Simulation summary

At the r²SCAN level, intermetallic Y2TcAl3 (P6_3/mmc) shows a calculated band gap of 0.00 eV.
According to r2SCANh, BaCu16Cd7Sn8S32 (I-42m) has a ΔE_f of -0.60 eV atom⁻¹.
According to r2SCAN+rVV10, BaCuSb (barium copper antimonide) (P6_3/mmc) has a shear modulus μ of 34 GPa and an E of 83 GPa.
At the r²SCAN level, Pb2Zr3O8 (lead zirconium oxide) (C2/m) shows a volume per atom of 16.1 Å³ per atom.
According to r²SCAN, K3V5O14 (P31m) has a volume per atom of 14.9 Å³ per atom. In experiments on it, the volume is 14.72 Å³/atom (100 K, diffraction).
At the r2SCAN+rVV10 level, the intermetallic Zr2Al3 (100) surface (Fdd2) shows a surface energy per unit area of 2.05 J/m2.
At the r²SCAN level, a (111)-oriented surface of HfNi4P2 (hafnium nickel phosphide) (P4_2/mnm) (no spin) shows a surface energy per unit area of 2.06 J/m2.
According to r2SCAN+rVV10, intermetallic La5TcSn2 (Pnma) has a volume per atom of 31.4 Å³ per atom.
At the r2SCAN+rVV10 level, Hg2GeTe4 (I-42m) shows a bulk elastic modulus of 28 GPa.
According to r²SCAN, the (11-20) surface of SmFe4Co (P-6m2) (slab: large) has a DFT-r2SCAN adsorption energy of atomic oxygen of -2.502 eV.
According to r²SCAN, Pt7CdGe2 (I4/mmm) has a net spin moment of 0.00 μ_B/atom.
According to r²SCAN, a dilute Pt solute in Hf8C4N (R-3m) has a ΔH_sol(Pt) of 0.73 eV, a Pt dissolution enthalpy under solute-saturated conditions of 3.36 eV and a relaxation volume of the Pt solute of 15.5 Å³.
At the r²SCAN level, intermetallic Rh3Sn4 (Pnma) shows a crystal density of 9.56 g cm⁻³, an E_hull (compound itself excluded from the hull) of 75 meV per atom, a cohesive energy of the solid of 4.58 eV atom⁻¹ and a D(E_F) of 0.19 per eV per atom.
According to HISS, BiSb7Te12 (C2/m) has a calculated electronic band gap at the HISS level of 0.60 eV.
According to HSEsol, CuGaTeS (Cc) has a calculated band gap of 1.71 eV.
At the r²SCAN level, Ba2W2N5 (C2/m) shows a crystal density of 7.79 g cm⁻³, an E_hull (compound itself excluded from the hull) of -36 meV per atom, a cohesive energy of the solid of 5.80 eV atom⁻¹ and a D(E_F) of 0.12 per eV per atom.
At the r2SCAN+rVV10 level, the (101) surface of BeGeP2 (I-42d) shows a surface energy per unit area of 1.32 J/m2.
According to r²SCAN, Pt5CdP (platinum cadmium phosphide) (P4/mmm) has a net spin moment of 0.00 μ_B/atom.
According to r²SCAN, LaHf27Zr26N54 (P-1) has a net spin moment of 0.00 μ_B/atom.
According to r2SCAN+U+rVV10, a (11-1)-oriented surface of LiMo2O4 (lithium molybdenum oxide) (Imma) has a surface energy per unit area of 1.42 J/m2.
According to r2SCAN+U+rVV10, Mn3PtO8 (manganese platinum oxide) (R-3m) (remark: the magnetic order is undecided) has a maximum local magnetic moment of 2.75 Bohr magnetons, a saturation magnetization of 0.81 T and a ferromagnetic stabilization energy relative to the lowest competing magnetic order of 0.0 meV per magnetic atom.
According to BEEF-vdW, on RPBE's structures, the intermetallic SrAuGa6 (100) surface (P4/mmm) (remark: relaxed again to a volume 8% larger than its try's) has an energy of adsorption E_ad of hydrogen at the BEEF-vdW level of -0.09 eV, an energy of adsorption E_ad of oxygen at the BEEF-vdW level of -1.23 eV and an E_ads(H) − E_ads(O) (BEEF-vdW) of 1.14 eV.
At the r2SCAN+rVV10 level, a (10-1)-oriented surface of Tl2MnCl4 (thallium manganese chloride) (P2_1/m) shows a surface energy per unit area of 0.16 J/m2.
According to r2SCAN+rVV10, the (010) surface of orthorhombic SrPbO3 (Pnma) (remark: may be polar) has a surface energy per unit area of 1.18 J/m2.